DFT results

We ran rev-vdW-DF2 on NaAs4O6Br in P6mm and found that its V/N is 18.4 Å3/atom. When NaAs4O6Br (Pnma) is measured, the volume is 16.65 Å³/atom (diffraction).
When SnF4 (tin fluoride) in I4/mmm is calculated with PBE, the V/N is 15.3 Å3/atom. In experiments on it, the volume is 13.01 Å³/atom (diffraction).
We ran r2SCAN on MnBeSi (manganese beryllium silicide) in Imm2 (spin polarisation off) and found that its V/N is 10.0 Å3/atom.
We ran PBE on RhAl3 intermetallic in Pm-3m and found that its V/N is 14.5 Å3/atom.